{"formula": "cubic Li7Rh", "sg": "Fm-3m", "case": "under +1.12% shear between [001] and [110]", "xc": "PET-MAD-S 1.6 (machine-learned potential)", "energy relative to the unstrained cell [meV/atom]": 0.076, "shear stress [GPa]": 0.152}
{"formula": "hexagonal bismuth selenobromide (BiSeBr)", "sg": "P63mc", "xc": "r2SCAN+D4", "theoretical smallest direct gap [eV]": 1.653, "measured": "BiSeBr (Pnma): smallest direct gap 1.54 eV (film, room-temperature photoluminescence peak)"}